When brookite TiO2 (Pbca) (+0.8% biaxial strain in the (010) plane) is calculated with PET-MAD-S 1.6 (machine-learned potential), the volume is 10.8 Å³/atom. In experiments on unstrained TiO2 (Pbca), the volume is 10.72 Å³/atom (diffraction).

When Li<sub>2</sub>TaNbO<sub>6</sub> (C2) (+0.5% uniaxial strain along [010]) is calculated with WC, the energy relative to the unstrained cell is 0.146 meV/atom and the uniaxial stress, positive in tension is 0.802 GPa.

We ran LDA on K2TaNbO6 (Fm-3m) (at 5 GPa) and found that its lattice constant a is 7.860 Å, its density is 6.129 g/cm³, its mean distance to the nearest neighbour is 2.126 Å, its shortest distance from Nb to its first shell of neighbours is 1.963 Å, its longest distance from Nb to its first shell of neighbours is 1.963 Å and its change in volume is -2.227 %.

When Cs<sub>2</sub>SnGeBr<sub>6</sub> (P4/m) is calculated with PBEsol, the volume is 35.3 Å³/atom.